Experiment gives BaSi2 (Pnma) a = 8.92, b = 6.75, c = 11.57 Å (diffraction, on the paper's own axes). Experiment gives unstrained BaSi2 (orthorhombic BaSi2 type, Pnma) a density of 3.54 g/cm³.
Task: estimate the r2SCAN result for orthorhombic BaSi₂ (+0.8% biaxial strain in the (010) plane).
Answer: cell parameter a 9.121 Å, length of lattice vector b 6.716 Å, unit cell dimension c 11.69 Å, mass density 3.589 g cm⁻³, mean nearest-neighbour (NN) spacing 2.738 Å and shortest Si nearest-neighbour distance 2.389 Å

Q: What does PBEsol give for Be₂AgGaSe₄ in I4̄2m, #121?
A: The C13 is 56.55 GPa, the C33 is 102.4 GPa, the C44 is 39.84 GPa, the polycrystalline Poisson's ratio ν (Hill average) is 0.306, the longitudinal sound speed in the polycrystalline material is 4.624 km/s and the aggregate shear-wave velocity V_S is 2.445 km/s.

Task: estimate the LDA result for MgHfO3 in R-3 (remark: doubtful: it includes the strain energy of another functional's geometry).
Answer: formation enthalpy -3.58 eV/atom

Q: What does HSE06 give for In2S3 in R-3c (+4.5% shear strain between [0001] and [1-100])?
A: The lowest ω_opt(Γ) (< 0 if imaginary) is 61.61 cm-1.

Task: estimate the PBEsol result for Ba₂P₂O₇ in C2/m, #12.
Answer: hole eff. mass (directional harmonic avg.) 2.773 m_e

Q: What does PBEsol give for CsSbTe₂ in R3m, #160?
A: The effective mass of electrons is 0.14 m_e.

Task: estimate the MACE-MPA-0+D3(BJ) (machine-learned potential) result for CaAgSeCl in R-3m (remark: without LO-TO splitting).
Answer: highest phonon wavenumber at q = 0 (without LO–TO splitting) 259 cm-1

Q: What does HISS give for Li₃VTe₄ in P4̄3m, #215?
A: The lowest ω_opt(Γ) (< 0 if imaginary) is 30.30 cm-1.

Q: What does HISS give for SrGaAlTeSe3 in Aem2 (on the lattice of SrInAlTeSe3)?
A: The theoretical energy band gap is 2.34 eV.

Task: estimate the SevenNet-l3i5 (machine-learned potential) result for CdTiBr₆ in R3̄, #148 (remark: without LO-TO splitting).
Answer: highest phonon wavenumber at q = 0 (without LO–TO splitting) 207 cm-1

Task: estimate the PBEsol result for HfZrCoNi in Amm2, #38 (-1% biaxial strain in the (001) plane).
Answer: theoretical energy band gap 0.00 eV

Measurements on unstrained CsMgCl3 (P63/mmc) find a band gap of 8.5 eV.
Task: estimate the SCAN result for CsMgCl3 in Pm-3m (on the lattice of CsCdCl3).
Answer: theoretical energy band gap 4.47 eV

Task: estimate the PET-OMAD-S (machine-learned potential) result for Hf₂B₃C in Imm2, #44.
Answer: bulk modulus 244 GPa

Task: estimate the PBEsol result for Sc₃Ni₂Zn in P4/mmm, #123 (+2.4% biaxial strain in the (100) plane).
Answer: cell volume per atom 16.5 Å3/atom

Q: What does r2SCAN give for Ba2Ca4SeS5 in C2/m?
A: The hole eff. mass (directional harmonic avg.) is 0.538 m_e and the max. Γ phonon freq. (computed cell) is 270.9 cm-1.

Task: estimate the SevenNet-l3i5 (machine-learned potential) result for Sr₂PtH₄ in I4/mmm, #139.
Answer: bulk modulus 35 GPa